tetragonal cadmium lead oxide CdPbO2 (space group P4mm, no. 99) was studied in PBE0@PBE, where its theoretical smallest direct gap equals 3.675 eV.

Within DFT-PBEsol, rhombohedral Na2NbNO6 (space group R32, no. 155) (at 10 GPa) is found to have a theoretical smallest direct gap of 1.780 eV.

Within DFT-PBE, rutile GeO2 (space group P42/mnm) is found to have a theoretical smallest direct gap of 1.918 eV. When it is measured, the band gap is 4.68 eV (rutile, 10 K, optical absorption).

Within DFT-PBE, beta-Ge3N4 (space group P63/m, no. 176) is found to have a theoretical smallest direct gap of 2.167 eV.

Within GW (G₀W₀@LDA), α-CsCl (space group Pm-3m, no. 221) (at 1.5 GPa) is found to have a theoretical smallest direct gap of 7.819 eV. Measurements on CsCl (Pm-3m) at ambient pressure find a band gap of 8.3 eV.

Within PBE0, tetragonal indium aluminum antimonide InAlSb2 (space group P-4m2, no. 115) (under uniaxial strain of +0.5% in the [100] direction) is found to have a theoretical smallest direct gap of 1.912 eV.

monoclinic ZrGeSi2O8 (space group C2/m, no. 12) (at 8 GPa) was studied in GW (G₀W₀@PBE), where its theoretical smallest direct gap equals 5.115 eV.

Within DFT (LDA), cubic WO3 (under uniaxial strain of +1.6% in the [001] direction) is found to have a theoretical smallest direct gap of 1.532 eV. In the lab, unstrained WO3 (P21/c) shows a smallest direct gap of 3.5 eV (direct optical gap, photoelectrochemical).

Sn2S3Te (space group C2) (at 1.5 GPa) was studied in GW (G₀W₀@PBE), where its theoretical smallest direct gap equals 2.030 eV.

Within PBE+D3(BJ), orthorhombic Ga2InP2As (space group Imm2, no. 44) (under uniaxial strain of -2.4% in the [100] direction) is found to have a theoretical smallest direct gap of 0.598 eV.

orthorhombic SnGeSi2O8 (space group Cmm2, no. 35) (biaxial ε∥ = -3%, (001) plane) was studied in GW (G₀W₀@PBE), where its theoretical smallest direct gap equals 5.237 eV.

tetragonal barium calcium titanium oxide BaCaTi2O6 (space group P4mm, no. 99) (lattice fixed to that of BaSrTi2O6) was studied in DFT-PBE, where its theoretical smallest direct gap equals 2.001 eV.

orthorhombic lead scandium niobium oxide Pb2ScNbO6 (space group Amm2, no. 38) was studied in LDA+U, where its theoretical smallest direct gap equals 2.367 eV. Experimentally, Pb2ScNbO6 (alloy, Pm-3m) has a band gap of 3.2 eV (optical absorption edge).

Within DFT-HSE06, hexagonal diamond Si (+4.5% equibiaxial strain in (0001), other strain components zero) is found to have a theoretical smallest direct gap of 1.001 eV. Experiment gives unstrained Si (diamond, Fd-3m) a smallest direct gap of 3.4 eV (approximate).

Within PBE0@PBE, monoclinic indium gallium oxide InGaO3 (space group Cm, no. 8) (under uniaxial strain of +0.75% in the [010] direction) is found to have a theoretical smallest direct gap of 3.813 eV. Measurements on unstrained InGaO3 (β-Ga2O3 type, C2/m) find a band gap of 3.3 eV (approximate).

defect chalcopyrite CdAl2Te4 (space group I-4, no. 82) (under uniaxial strain of -1% in the [100] direction) was studied in PBE0@PBE, where its theoretical smallest direct gap equals 2.973 eV.

Within PBE0, trigonal Mo2Se3Te (space group P3m1, no. 156) (biaxial ε∥ = -3%, (0001) plane) is found to have a theoretical smallest direct gap of 2.288 eV. As measured, Mo2Se3Te (alloy, P63/mmc) has an optical gap of 1.42 eV (1 layer, photoluminescence peak).

monoclinic Cd3Zn3STe5 (space group Cm, no. 8) (-1.5% equibiaxial strain in (001), other strain components zero) was studied in DFT-PBE, where its theoretical smallest direct gap equals 0.729 eV.

cubic gallium aluminum nitride GaAl3N4 (space group P-43m, no. 215) was studied in DFT-PBE, where its theoretical smallest direct gap equals 3.227 eV. In the lab, GaAl3N4 (alloy, P63mc) shows a band gap of 5.2 eV (film, doped, 295 K, photoluminescence).

trigonal aluminum gallium nitride AlGaN2 (space group P3m1, no. 156) was studied in PBE+D3(BJ), where its theoretical smallest direct gap equals 2.574 eV.

monoclinic yttrium scandium gallium nitride YSc2GaN4 (space group Cm, no. 8) (at 12 GPa) was studied in DFT-PBEsol, where its theoretical smallest direct gap equals 1.262 eV.

trigonal yttrium scandium indium nitride YScInN3 (space group P3m1, no. 156) (lattice fixed to that of YScGaN3) was studied in DFT-PBEsol, where its theoretical smallest direct gap equals 1.936 eV.

Within DFT (LDA), orthorhombic magnesium zinc zirconium oxide MgZnZr4O10 (space group Amm2, no. 38) is found to have a theoretical smallest direct gap of 4.345 eV.

Within HSE06@PBE, B1 BaSe (biaxial ε∥ = +0.75%, (001) plane) is found to have a theoretical smallest direct gap of 2.981 eV. Experimentally, unstrained BaSe (NaCl type, Fm-3m) has a smallest direct gap of 3.66 eV (single crystal, 2 K, direct gap at X point).

A sheet of tungsten molybdenum selenide WMoSe4 was studied in GLLB-SC, where its theoretical smallest direct gap equals 2.153 eV.

monoclinic lanthanum niobium oxide LaNbO4 (space group P2/c, no. 13) was studied in HSEsol, where its theoretical smallest direct gap equals 5.164 eV. As measured, LaNbO4 (C2/c) has an optical gap of 4.35 eV (from a fit that allows for excitons, at an unstated temperature, by diffuse reflectance, on a powder).

Within GW (G₀W₀@PBE), orthorhombic TiSiO4 (space group Cmmm, no. 65) (lattice fixed to that of SnSiO4) is found to have a theoretical smallest direct gap of 2.629 eV.

orthorhombic potassium gold sulfide KAuS (space group Cmcm, no. 63) (under uniaxial strain of -0.8% in the [001] direction) was studied in PBEsol0, where its theoretical smallest direct gap equals 3.518 eV.

monoclinic SnSiO4 (space group C2, no. 5) (biaxial ε∥ = -2.4%, (010) plane) was studied in HSE06@PBE, where its theoretical smallest direct gap equals 4.205 eV.

Within DFT-r2SCAN, the gallium nitride GaN (biaxial ε∥ = +1.5%, (0001) plane) is found to have a theoretical smallest direct gap of 2.104 eV. Experiment gives unstrained GaN (wurtzite, P63mc) a band gap of 3.42 eV.

trigonal cadmium zinc sulfide CdZn3S4 (space group P3m1, no. 156) was studied in B3LYP, where its theoretical smallest direct gap equals 3.097 eV. Experimentally, Cd0.25Zn0.75S (alloy, P63mc) has a band gap of 3.2 eV (film, optical absorption).

Within GW (G₀W₀@PBE), trigonal SiGe (space group P3m1, no. 156) (under uniaxial strain of +2% in the [0001] direction, other dimensions fixed) is found to have a theoretical smallest direct gap of 1.441 eV.